Compound; Symmetry; Functional; Remark; Atomic volume [Å3/atom]; measured
orthorhombic SiSe2; Ibam, #72; B3LYP; it relaxed far from the starting structure; 89; volume 28.28 Å³/atom (diffraction)
orthorhombic BaZn2As2; -; PBE+D3; -; 23; volume 23.19 Å³/atom (diffraction)
Nb5Si3; I4/mcm, #140; OFR2; -; 16; volume 16.03 Å³/atom (diffraction)
fluorite-type LaH2; Fm-3m, #225; PBE0; -; 15; volume 15.17 Å³/atom (diffraction)
LiGaO2; Pna21, #33; LDA; -; 10; volume 10.75 Å³/atom (diffraction)
Ni3S2; R32, #155; PET-OMat (a learned potential that was trained on PBE), at its own relaxed structure and not DFT's; -; 13; volume 13.60 Å³/atom (diffraction)
o-TbMnO3; -; BLYP; -; 12; volume 11.43 Å³/atom (diffraction)
Cu3CdTi4O12; Im-3, #204; r2SCAN+U; -; 10; volume 10.09 Å³/atom (diffraction)
mixed-valence perovskite CsAuCl3; -; vdW-DF2; -; 33; volume 30.49 Å³/atom (diffraction)
LaAuSb2; P4/nmm, #129; PBEsol; -; 25; volume 25.66 Å³/atom (diffraction)
cubic BaTiO3; -; MS2; -; 13; volume 13.14 Å³/atom (298 K, diffraction)
zero-dimensional perovskite Cs4PbBr6; R-3c; r2SCAN0; -; 44; volume 42.84 Å³/atom (diffraction)